Calculated properties

NiTi3S6 (No. 163), Hf substituting for Ti (site 2 of 2), site fraction 1/12; r²SCAN+SOC; density of states within about 0.4 eV of the Fermi energy: 0.444 states/eV per atom
ordered Cd0.5Zn0.5Se (No. 31), neutral Cd vacancy defect, supercell size: 32 atoms; DFT-PBEsol; computed largest energy gap near the Fermi level: 0.854 eV; computed E_gap (HOMO-LUMO): 0.000 eV; vs observed: undoped Cd0.5Zn0.5Se (alloy, F-43m): band gap 2.1 eV (experimental value quoted from Adachi's 2009 compilation)
Sn7Ge9 (Cm), neutral Ge vacancy (site 3 of 9), 48-atom cell, Sn-rich; vdW-DF3-opt1 (remark: doubtful: it includes the strain energy of another functional's geometry); defect formation enthalpy ΔHf: 0.20 eV
AgCaAsO4(100) surface (No. 82), slab thickness = 8.4 Å; DFT-PBEsol; mean distance to the closest neighbouring atom: 1.846 Å; film thickness (nucleus to nucleus): 7.577 Å; min. internuclear distance: 1.694 Å
Hf4CoZn (P4/mmm); DFT-PBEsol; stiffness matrix element C13: 103.6 GPa; stiffness matrix element C33: 157.3 GPa; stiffness matrix element C44: 72.71 GPa; maximum local spin moment: 0.357 μ_B; Poisson's ratio (Voigt–Reuss–Hill average): 0.308; vL (polycrystal): 4.013 km/s
Pd4AuSn (C2/m), (110) surface, 14.2 Å film; r²SCAN-L (remark: doubtful: it includes the strain energy of another functional's geometry); surface formation energy: 1.35 J/m²
AuPd2Fe (No. 123); DFT-PBEsol (remark: without LO-TO splitting); maximum zone-center phonon frequency (no LO-TO splitting): 258 1/cm
Pt4Rh (No. 87); DFT-r2SCAN; formation enthalpy: -0.01 eV per atom
Co3Ni5 (Pmm2), neutral Ni vacancy (site 2 of 5), 32-atom cell; DFT-PBEsol; density of states within about 0.4 eV of the Fermi energy: 1.199 states/eV per atom; spin polarisation near the Fermi level: -64.28 %; total magnetic moment per cell: 32.1 μ_B; maximum local spin moment: 1.711 μ_B
Ga6AlP5As2 (Cm), neutral As vacancy (site 2 of 2), 42-atom cell, from the pure elements; optPBE-vdW (remark: doubtful: it includes the strain energy of another functional's geometry); defect formation enthalpy ΔHf: 2.92 eV
Ga5InN3PAs2 (No. 8); PET-OMAD-S (machine-learned potential); modulus of rigidity (Hill average): 35.50 GPa; Young's modulus E in the Hill approximation: 94.37 GPa; highest zone-center phonon frequency of the computed cell: 560.4 1/cm; mixing energy relative to In6N3PAs2 and Ga6N3PAs2 in the P31m structure: 59.64 meV per atom; Poisson's ratio (Voigt–Reuss–Hill average): 0.329; estimated Vickers hardness (empirical correlation): 5.361 GPa
Al2AgCuTe4 (No. 82); vdW-DF-cx; V/N: 29.4 Å3/atom
AuAg5 (P-62m), (10-10) surface, 8.6 Å film; DFT-r2SCAN; WF: 4.15 eV
Ni2TiHfGe4 (No. 99), Zr substituting for Hf, site fraction 1/4; DFT-PBEsol; substitutional energy: -0.30 eV
LuH2O2Cl (Pnma); r²SCAN+D3(BJ)-ATM; computed largest energy gap near the Fermi level: 5.399 eV; computed E_gap (HOMO-LUMO): 5.399 eV
Co2Ni2Ge3Si5 (Cm), Fe substituting for Co (next to 4 Ge and 4 Si), 16.7% Fe; DFT-r2SCAN; a-axis length: 12.81 Å; lattice constant b: 3.847 Å; c: 6.665 Å; average bond length at the dopant site (8 nearest neighbors): 2.347 Å; atomic volume change ΔΩ/Ω0: 0.072 %